AgCdSb in #216 / PET-OMAD-S (machine-learned potential) (remark: without LO-TO splitting) / highest-frequency Γ mode without LO–TO splitting 129 cm-1
fluorite-type nickel disilicide, sheared by +4.5% between the [001] and [110] axes / r²SCAN (remark: without LO-TO splitting) / highest-frequency Γ mode without LO–TO splitting 351 cm-1
GaSb (gallium antimonide) / GGA-PBEsol (remark: without LO-TO splitting) / highest-frequency Γ mode without LO–TO splitting 220 cm-1; vs experimental value: highest zone-centre phonon = 225.6 cm⁻¹ (zinc blende, Raman scattering)
PbSc$_{3}$C in #221 / rev-vdW-DF2 (remark: without LO-TO splitting) / highest-frequency Γ mode without LO–TO splitting 477 cm-1
ordered Mg$_{0.5}$Zn$_{0.5}$O in #187, under uniaxial strain of +2% in the [1$\bar{1}$00] direction, other dimensions fixed / GGA-PBEsol (remark: without LO-TO splitting) / highest-frequency Γ mode without LO–TO splitting 483 cm-1
Ni3Si in Pm-3m, +1.6% uniaxial strain along [111] / PET-MAD-S 1.6 (machine-learned potential) (remark: without LO-TO splitting) / highest-frequency Γ mode without LO–TO splitting 327 cm-1
β-sodium azide / PET-OMat-S (machine-learned potential) (remark: without LO-TO splitting) / highest-frequency Γ mode without LO–TO splitting 2236 cm-1
Li$_{3}$Sb (lithium antimonide) in #225, biaxially strained by +1.6% in the (001) plane / GGA-PBEsol (remark: without LO-TO splitting) / highest-frequency Γ mode without LO–TO splitting 342 cm-1
AlB2-type YB2 in P6/mmm / GGA-PBEsol (remark: without LO-TO splitting) / highest-frequency Γ mode without LO–TO splitting 625 cm-1
B3 aluminum phosphide, uniaxial strain ε = -1% along [001] / GGA-PBEsol (remark: without LO-TO splitting) / highest-frequency Γ mode without LO–TO splitting 436 cm-1; vs experimental value: unstrained AlP (zincblende, F-43m): zone-centre TO phonon = 54.5 meV
CaPb3 in Pm-3m / PBE+D3(BJ) (remark: without LO-TO splitting) / highest-frequency Γ mode without LO–TO splitting 155 cm-1
AlScAs$_{2}$ in #115 / r²SCAN (remark: without LO-TO splitting) / highest-frequency Γ mode without LO–TO splitting 341 cm-1